Simulation summary

When tetragonal calcium zinc tungsten arsenide (CaZn₂WAs₄) in I-42m is calculated with HISS (remark: doubtful), the calculated minimum direct energy gap is 0.671 eV.
When AlNbO4 in Cmmm (-1.5% uniaxial strain along [100]) is calculated with MACE-MPA-0+D3(BJ) (machine-learned potential), the ΔE vs. the undeformed cell is 3.700 meV atom⁻¹ and the σ_uniaxial (tensile > 0) is -7.603 GPa.
We ran AM05 on tetragonal As₃GaP₂Sb₄ in I-4m2 and found that its calculated energy gap is 0.00 eV.
We ran PBEsol on orthorhombic La-Zr-Co-Ir compound LaZr₂CoIr in Cmcm and found that its DOS near EF (about ±0.2 eV) is 0.720 states/eV per atom, its G_Hill is 33.78 GPa, its E_VRH is 92.71 GPa, its Poisson's ratio from the Hill-averaged bulk and shear moduli is 0.372, its polycrystalline longitudinal sound velocity is 4.263 km/s and its transverse wave speed cT in a polycrystalline solid is 1.923 km/s.
We ran PBEsol on ZrPtNiGa in P-6m2 and found that its E_form is -0.81 eV/atom.
When 2H-aluminum nitride is calculated with PET-OMAD-S (machine-learned potential), the volume is 10.5 Å^3/atom. Experiment gives it a volume of 10.43 Å³/atom (diffraction).
We ran CAM-B3LYP on tetragonal silver bismuth fluoride (AgBiF₄) in I4₁/amd (+0.8% isotropic strain within the (001) plane) (remark: without LO-TO splitting) and found that its highest phonon wavenumber at q = 0 (without LO–TO splitting) is 424 cm⁻¹.
When tetragonal tantalum zirconium vanadium nitride (Ta₂ZrVN₄) in P4mm is calculated with r²SCAN (remark: not the ground state; doubtful), the DOS near EF (about ±0.2 eV) is 0.494 states/eV per atom.
We ran HSE06 on cubic AgGeSb in P2₁3 (remark: doubtful: this method may have relaxed the cell to another structure than the given one; without LO-TO splitting) and found that its highest phonon wavenumber at q = 0 (without LO–TO splitting) is 147 cm⁻¹.
We ran r²SCAN on Mg4S2SeTe in Cm and found that its volume is 26.1 Å^3/atom.
When tetragonal V-Pd-Pt compound V₂Pd₅Pt in I4/mmm is calculated with HSE06 (remark: not the ground state), the wavenumber of the lowest-lying optical phonon at the Brillouin zone centre (negative if imaginary) is 52.26 cm⁻¹.
When tetragonal Ti-Mo-Ru-Ir compound TiMoRu₃Ir₃ in P4mm (lattice parameters set to TiMoRu₃Ni₃ values) is calculated with revTPSS, the DOS near EF (about ±0.2 eV) is 0.694 states/eV per atom.
When orthorhombic Au₄Ba₂GaIn₂Zn in C222 is calculated with vdW-DF3-opt1 (remark: doubtful: it includes the strain energy of another functional's geometry), the energy of mixing ΔE_mix (reference states: BaAu₂ZnIn and BaAu₂GaIn, both in space group I-4m2) is 2.243 meV atom⁻¹.
We ran HISS on AgNCO in P21/m (-1% biaxial strain in the (001) plane) and found that its calculated energy gap is 5.17 eV.
We ran SCAN on monoclinic Ga₂Li₂S₃Se in C2 (+2.25% [001]/[010] shear strain) and found that its calculated energy gap is 3.27 eV.
We ran PBEsol on hexagonal BrCaHO in P6₃mc (remark: without LO-TO splitting) and found that its highest phonon wavenumber at q = 0 (without LO–TO splitting) is 3563 cm⁻¹.